First-principles data

BaZrNi8Sn2 in Cmmm (-1.5% uniaxial strain along [100]) was studied in PBEsol, where its density of states within about 0.4 eV of the Fermi level equals 0.960 states/eV per atom.
Within LAK, LaLuF6 in P2/m (at the lattice parameters of YLuF6) is found to have a calculated smallest direct gap of 7.455 eV.
Within PBE, Na2CoRuO4 in C2/m (+1.6% biaxial strain in the (100) plane) is found to have a lattice constant a of 10.83 Å, a lattice constant b of 3.076 Å, a lattice constant c of 5.383 Å, a density of 5.071 g/cm³, a mean distance to the nearest neighbour of 2.140 Å and a shortest distance from Co to its first shell of neighbours of 2.101 Å.
When BaSrTi2O6 (alloy, Pm-3m) is measured, the smallest direct gap is 3.96 eV (film, optical transmittance). Within LDA, BST50 in Pm is found to have a calculated smallest direct gap of 2.499 eV.
PtPdNi2Si4 in Pm ([010] axis strained uniaxially by +2.25%) was studied in PBE, where its density of states within about 0.2 eV of the Fermi level equals 0.232 states/eV per atom.
bismuth oxysulfide in I4/mmm (at the lattice parameters of Bi2O2Se) was studied in HSE06+D3(BJ), where its calculated band gap equals 1.5 eV.
LuSiGeNbO8 in I-4m2 (at 2 GPa) was studied in PBE, where its static dielectric constant equals 17.
Mn2NCl in P3m1 was studied in LDA, where its magnetic moment equals 0.9 μB/atom.
AlSbNP in P3m1 was studied in PBE+D3(BJ), where its density equals 4.314 g/cm³, its mean distance to the nearest neighbour equals 2.210 Å, its lattice constant a equals 3.304 Å, its lattice constant c equals 7.886 Å and its mean distance from the Al site to its 3 nearest neighbours equals 1.913 Å.
Within revTPSS, Na4AsI in I4/mmm is found to have a calculated band gap of 0.0 eV.
FeNiB2 in Amm2 (under biaxial strain of -1.5% in the (001) plane) was studied in MACE-MPA-0 (machine-learned potential), where its energy relative to the unstrained cell equals 4.384 meV/atom and its mean in-plane stress, positive in tension equals -6.141 GPa.
Within LDA, strontium hydride fluoride in F-43m is found to have a calculated smallest direct gap of 4.380 eV.
Within PBEsol, TaTiSi2 in Cmmm (under biaxial strain of -2% in the (001) plane) is found to have a longest distance from Ti to its first shell of neighbours of 2.884 Å and a strain normal to the (001) plane of 2.076 %.
niobium phosphide in P-6m2 was studied in PBE, where its formation energy equals -1.0 eV/atom.
Within B3LYP, GaAlN2 in P3m1 (under biaxial strain of -3% in the (0001) plane) is found to have a calculated band gap of 4.6 eV.
As measured, BaMnSb2 (I4/mmm) at ambient pressure has a volume of 31.22 Å³/atom (diffraction). BaMnSb2 in I4/mmm (at 8 GPa) was studied in PBEsol, where its volume equals 25 Å³/atom.
TaSi4C5 in R3m was studied in PW91, where its density of states within about 0.2 eV of the Fermi level equals 0.242 states/eV per atom.
Cd2SeTe in P-4m2 (under biaxial strain of -2.4% in the (001) plane, other dimensions fixed) was studied in PBEsol, where its lowest optical phonon at the zone centre (negative if imaginary) equals 22.62 cm⁻¹.
Within PBE, Ga3AlN4 in Cmmm (remark: without LO-TO splitting) is found to have a highest zone-center phonon of 644 cm-1.
lithium aluminate in P63/mmc was studied in PBE, where its calculated band gap equals 3.9 eV.
Measurements on MoS2 (hexagonal, molybdenite, P63/mmc) find a density of 5.06 g/cm³ (288 K). MoS2 in P21/m was studied in r2SCAN+D3(BJ), where its density equals 4.886 g/cm³, its mean distance to the nearest neighbour equals 2.405 Å, its lattice constant a equals 5.700 Å, its lattice constant b equals 3.208 Å, its lattice constant c equals 11.95 Å and its β of the conventional cell equals 95.47 °.
Within PET-OMat-S (machine-learned potential), K2Li8NbVO10 in P1 is found to have a bulk modulus of 67 GPa.
HgSbNI2 in Amm2 was studied in LDA, where its formation energy equals 0.2 eV/atom.
BaPbSn2O6 in P4/mmm was studied in SevenNet-0 (machine-learned potential), where its volume equals 14 Å³/atom.
A free-standing 2D crystal of Zr2HfSnTe8 (+1.6% in-plane biaxial strain) was studied in PBEsol, where its density of states within about 0.2 eV of the Fermi level equals 0.326 states/eV per atom.
MoSeTe in P3m1 (under biaxial strain of -1.5% in the (0001) plane) was studied in PBE+D3(BJ), where its strain normal to the (0001) plane equals 0.654 %.
Within LDA (VWN), Pb4S2SeTe in Pm (under biaxial strain of +0.75% in the (100) plane) (remark: doubtful: the gap is so narrow that the bands may be inverted) is found to have an electron effective mass of 0.26 m_e.
Pb2SSe in P4/mmm ([001] axis strained uniaxially by +1%) was studied in MACE-MPA-0 (machine-learned potential), where its lowest optical phonon at the zone centre (negative if imaginary) equals -54.83 cm⁻¹.
Within rigid-ion Morse (force field), MgZn4O5 in R-3m (under biaxial strain of -1% in the (0001) plane) is found to have a volume of 9 Å³/atom.
NbWMoC3 in P-6m2 (P-6m2 order with 14% unlike pairs) was studied in PET-OMat-S (machine-learned potential), where its shear modulus (Hill average) equals 202.8 GPa, its Young's modulus (Hill average) equals 504.5 GPa, its highest zone-centre vibration of the computed cell equals 719.4 cm⁻¹ and its energy relative to the P3m1 order equals 3.845 meV/atom.
As measured, Mo (Im-3m) has a shear modulus of 120 GPa (bcc), a Young's modulus of 317 GPa (polycrystal, as-rolled), a C11 of 441 GPa (cubic, single crystal, 298 K, adiabatic) and a C12 of 176 GPa (single crystal, 293 K, ultrasonic). molybdenum was studied in PBEsol, where its density of states within about 0.2 eV of the Fermi level equals 0.615 states/eV per atom, its mean Fermi velocity equals 8.058 10⁵ m/s, its shear modulus (Hill average) equals 126.4 GPa, its Young's modulus (Hill average) equals 329.8 GPa, its elastic constant C11 equals 496.6 GPa and its elastic constant C12 equals 173.6 GPa.
Within WC, Cs2LiInI6 in P4/mmm is found to have a volume of 40 Å³/atom.